DFT results

[PBE+U] Eu₂Pd₂In (C2/c): formation energy = -0.68 eV per atom
[DFT-PBE] MgZnO2 (P3m1), +1.5% biaxial strain in the (0001) plane: mean electron effective mass = 0.26 electron masses
[optB88-vdW] Li2PtGa (F-43m): density of states within about 0.2 eV of the Fermi level = 0.339 states/eV per atom, mean Fermi velocity = 8.585 10⁵ m/s
[DFT (LDA)] wurtzite cadmium(II) selenide (P6₃mc): volume = 27.6 Å³ per atom [experiment: volume 28.05 Å³/atom (diffraction)]